Q: What does r2SCAN+U ΔSCF, scaled to measurement give for Lu4Hf3O12 in P-1, triclinic?
A: The estimated lowest 4f→5d absorption energy of Ce³⁺ is 2.91 eV.

Q: What does r²SCAN give for the (331) surface of Mg8Se7S in F-43m?
A: The E_surf is 0.7 J m-2.

Task: estimate the r²SCAN result for Tm9Fe10Ge10 in Immm, orthorhombic.
Answer: cell volume per atom 17 Å³ per atom
As measured, it has a volume of 17.19 Å³/atom (diffraction).

Q: What does r2SCAN+rVV10 give for Cu2MgSiTe3Se in Cm?
A: The shear elastic modulus is 23 GPa and the E is 61 GPa.

Q: What does HSE06 give for moissanite-6H (SiC)?
A: The cell volume per atom is 10 Å³ per atom.
In experiments on it, the volume is 10.36 Å³/atom (6-layer polytype, diffraction).

Q: What does r²SCAN give for Mn2Ge3O8 in C2/m, monoclinic?
A: The incompressibility is 165 GPa.

Task: estimate the a hybrid's calculation of manganese's light (HSE06 ΔSCF on r2SCAN+U's structure, scaled to measurement) result for Mg2SCl2 in P-3m1.
Answer: Mn²⁺ emission energy 1.878 eV

Q: What does r²SCAN give for Sc2Mo3Si4 in Pnma?
A: The shear elastic modulus is 110 GPa and the E is 274 GPa.

Q: What does r2SCAN+rVV10 give for Ge2Te3 in P-31c?
A: The shear elastic modulus is 9 GPa and the E is 24 GPa.

Task: estimate the r²SCAN result for Cu16RuMo7O32 in P1, triclinic.
Answer: maximum magnetic moment on an individual atom 0.66 μ_B, volume magnetization μ_0M 0.00 T and energy change from FM to the most stable non-FM ordering -1 meV per magnetic atom

Q: What does r²SCAN give for the Cu13Ge2 (001) surface in C2/m, monoclinic?
A: The E_vac − E_F is 4.5 eV.

Task: estimate the r2SCAN+rVV10 result for the Ba3Au4Sb4 (121) surface in Immm, orthorhombic.
Answer: E_surf 0.6 J m-2

Q: What does r2SCAN+rVV10 give for HgC3N2H6Cl2 in Fddd, orthorhombic?
A: The formation energy is -0.2 eV per atom.

Task: estimate the DD-r2SCANH with spin-orbit coupling result for BiTaO4 in Pnna.
Answer: calculated energy gap 4.7 eV
As measured, BiTaO4 (phase not stated) has a band gap of 2.7 eV.

Q: What does r²SCAN give for the Mn6FeSnN2 (110) surface in Fm-3m, cubic?
A: The E_surf is 1.5 J m-2.

Q: What does PBEsol give for HfNbB3 in Cmcm, orthorhombic?
A: The ρ_calc is 9.78 g/cm³, the E_hull (compound itself excluded from the hull) is 11 meV/atom and the electronic density of states at the Fermi level N(E_F) is 0.14 per eV per atom.

Task: estimate the r²SCAN result for Ba8Sr2AgAu3O16 in P-4m2, tetragonal.
Answer: cell volume per atom 17 Å³ per atom

Task: estimate the r2SCAN+U result for FeW7(P2O7)8 in P-1, triclinic.
Answer: calculated energy gap 1.3 eV

Task: estimate the r²SCAN result for the (001) surface of Nb3AlN in Cmcm.
Answer: E_surf 2.3 J m-2

Task: estimate the r²SCAN result for CeNiIn in P-62m, hexagonal.
Answer: cell volume per atom 21 Å³ per atom

Task: estimate the r²SCAN result for the ZrZn3 (111) surface in Pm-3m, cubic.
Answer: E_vac − E_F 3.5 eV

Q: What does r²SCAN give for the ZnInGeAs3 (20-1) surface in Cm, monoclinic?
A: The E_surf is 0.7 J m-2.

Q: What does HSEsol give for Mn3Ga2O8 in C2/m, monoclinic?
A: The formation energy is -2.0 eV per atom.

Q: What does r2SCAN+rVV10 give for PbSn(BO3)2 in R-3, rhombohedral?
A: The formation energy is -2.2 eV per atom.